NiAs-type CuSn; DFT (r2SCAN); volume: 18.6 Å³ per atom [experimental value: volume = 19.33 Å³/atom (diffraction)]
FeCo2NiN (space group P4/mmm, No. 123); DFT (r2SCAN); volume: 10.3 Å³ per atom